Co2Pt2NiAl intermetallic in P4mm by LDA+SOC => DOS within ~0.2 eV of EF 1.062 states/eV per atom, largest on-site spin moment 1.753 μ_B, maximum absolute local orbital moment 0.071 μ_B
HfSe in P-6m2 by vdW-DF => DOS within ~0.2 eV of EF 0.079 states/eV per atom
calcium lanthanum nickel silicide (CaLaNi2Si4) in Amm2, at 6 gigapascals by vdW-DF-cx => DOS within ~0.2 eV of EF 0.412 states/eV per atom
erbium bismuth telluride (Er2BiTe) in R-3m, at 4.5 gigapascals by DFT-r2SCAN => DOS within ~0.2 eV of EF 1.816 states/eV per atom, mean magnitude of the group velocity on the Fermi surface 1.100 10⁵ m/s, spin polarization P close to the Fermi level -89.32 %, largest on-site spin moment 2.665 μ_B
NiWTe in P3m1 by DFT-HSE06 => DOS within ~0.2 eV of EF 0.447 states/eV per atom, mean magnitude of the group velocity on the Fermi surface 3.314 10⁵ m/s
lanthanum copper oxide (LaCuO3) in R-3c by HSEsol => DOS within ~0.2 eV of EF 0.190 states/eV per atom
CaTaGe in P4/nmm by optB88-vdW => DOS within ~0.2 eV of EF 0.524 states/eV per atom
VSTe in P3m1, using the SnSTe cell parameters by r2SCAN+D3(BJ) => DOS within ~0.2 eV of EF 0.816 states/eV per atom, spin polarization P close to the Fermi level 65.69 %, largest on-site spin moment 1.729 μ_B
Cu2Pb3Se2Te3 in R3m by DFT (LDA) => DOS within ~0.2 eV of EF 0.515 states/eV per atom
Co3N in P6322, -0.75% biaxial strain in the (11-20) plane by HISS (remark: doubtful: the cell isn't fully relaxed) => DOS within ~0.2 eV of EF 0.187 states/eV per atom, spin polarization P close to the Fermi level -20.59 %, largest on-site spin moment 2.407 μ_B, energy difference ΔE with respect to the unstrained lattice -47.72 meV/atom, half-trace of the in-plane stress tensor (compression negative) 7.172 GPa
TiAgCu4 intermetallic in F-43m, under +1.5% shear between [001] and [110] by DFT (LDA) => DOS within ~0.2 eV of EF 0.692 states/eV per atom
L12 Fe3Pt in Pm-3m, -1.5% biaxial strain in the (111) plane by DFT-HSE06 => DOS within ~0.2 eV of EF 0.325 states/eV per atom, spin polarization P close to the Fermi level -49.37 %, largest on-site spin moment 3.302 μ_B; vs expt.: unstrained Fe3Pt (Pm-3m): ordered moment 2.7 μB (for Fe)
vanadium niobium tungsten carbide (VNbWC3) in I4mm, +1.5% strain along the [100] axis, no transverse cell relaxation by DFT-r2SCAN => DOS within ~0.2 eV of EF 0.465 states/eV per atom, energy difference ΔE with respect to the unstrained lattice 4.238 meV/atom, uniaxial stress (tension positive) 8.615 GPa
Ta2RhPd intermetallic in P4/mmm by DFT-r2SCAN => DOS within ~0.2 eV of EF 0.750 states/eV per atom, mean magnitude of the group velocity on the Fermi surface 5.044 10⁵ m/s, Drude ħω_p (rms average over x, y and z) 6.328 eV, Drude plasma frequency for light polarized in the basal plane 6.472 eV, Drude plasma frequency for light polarized along c 6.030 eV, orientation-averaged ρλ product 7.281 10⁻¹⁶ Ω m²
beta-W-type Nb3In, at 12 gigapascals by HISS (remark: doubtful: differences from other cells or methods may come from unequal k-meshes, smearings or other settings) => DOS within ~0.2 eV of EF 1.136 states/eV per atom
Ba3Al2Zn in P4/mmm by DFT-r2SCAN => DOS within ~0.2 eV of EF 0.808 states/eV per atom, Drude ħω_p (rms average over x, y and z) 3.893 eV, Drude plasma frequency for light polarized in the basal plane 4.044 eV, Drude plasma frequency for light polarized along c 3.572 eV, orientation-averaged ρλ product 17.66 10⁻¹⁶ Ω m², product of resistivity and electron mean free path in the ab plane 15.96 10⁻¹⁶ Ω m²
rutile VO2 in P42/mnm by SCAN => DOS within ~0.2 eV of EF 0.452 states/eV per atom, spin polarization P close to the Fermi level 100 %, largest on-site spin moment 1.112 μ_B
niobium iron cobalt silicide (NbFeCoSi) in F-43m by DFT-PBEsol => DOS within ~0.2 eV of EF 0.325 states/eV per atom, mean magnitude of the group velocity on the Fermi surface 2.574 10⁵ m/s, spin polarization P close to the Fermi level 86.04 %, shear modulus (VRH average) 78.77 GPa, isotropic Young's modulus in the Voigt–Reuss–Hill (VRH) scheme 213.2 GPa, elastic stiffness constant C11 317.4 GPa
Ba2CuAl2 in R-3m by HSE12 => DOS within ~0.2 eV of EF 0.630 states/eV per atom, elastic stiffness constant C11 63.65 GPa, elastic stiffness constant C12 16.00 GPa, elastic stiffness constant C13 1.17 GPa, elastic stiffness constant C33 34.54 GPa, elastic stiffness constant C44 -4.99 GPa
Sc4PAsBi2 in P2/m, +3.6% shear strain between [010] and [001] by DFT-HSE06 => DOS within ~0.2 eV of EF 0.154 states/eV per atom, energy difference ΔE with respect to the unstrained lattice 4.509 meV/atom, shear stress σs 1.752 GPa
TiV6Ga in Amm2 by DFT-HSE06 => DOS within ~0.2 eV of EF 0.803 states/eV per atom
Ti3Cu intermetallic in Fm-3m, using the Ti3Ir cell parameters by r2SCAN-L (remark: doubtful: the cells may be in different spin or electronic states, so their differences needn't come from the stated change) => DOS within ~0.2 eV of EF 1.287 states/eV per atom, mean magnitude of the group velocity on the Fermi surface 2.300 10⁵ m/s
W2IrPt in Cmmm by DFT-PBEsol => DOS within ~0.2 eV of EF 0.591 states/eV per atom, shear modulus (VRH average) 193.4 GPa, isotropic Young's modulus in the Voigt–Reuss–Hill (VRH) scheme 489.0 GPa, Drude ħω_p (rms average over x, y and z) 6.126 eV, orientation-averaged ρλ product 9.135 10⁻¹⁶ Ω m², Poisson's ratio (Hill) 0.265
CaAgIn in I4/mmm by r2SCAN+SOC => DOS within ~0.2 eV of EF 0.370 states/eV per atom